Computed values

formula; symmetry; system; functional; calculated E_g^dir [eV]; lab value
InGaAl2N4; P-42m; -; PBE0@PBE; 3.766; -
In3P2Sb; Imm2; -; r2SCAN; 0.386; -
rhombohedral ordered Mg0.5Zn0.5O; R-3m; +3% biaxial strain parallel to (0001); PBE+D3(BJ); 2.643; Mg0.5Zn0.5O (alloy, P63mc): band gap 4.5 eV (film)
tetragonal B2NP; P-4m2; -1% biaxial strain parallel to (001); PBEsol; 1.029; -
wurtzite BeO; -; at p = 20 GPa; SCAN; 9.475; BeO (wurtzite, P63mc) at ambient pressure: band gap 10.6 eV
rutile GeO2; P42/mnm; at 1.5 GPa; GW (G0W0@PBE); 3.718; GeO2 (rutile, P42/mnm) at ambient pressure: band gap 4.68 eV (10 K, optical absorption)
rhombohedral RbBiS2; R-3m; -; GW (G0W0@PBE); 2.489; -
tetragonal YScIn2N4; P4mm; -; GW (G0W0@PBE); 1.350; -
rhombohedral Ca2PI; R-3m; -; WC; 1.768; -
rhombohedral BaSiF6; R-3m; -; B3LYP; 10.31; -
trigonal CaBGeH; P3m1; -; r2SCAN; 2.016; -
tetragonal AlBAs2; P-4m2; +1% strain along the [100] axis, no transverse cell relaxation; PW91; 0.611; -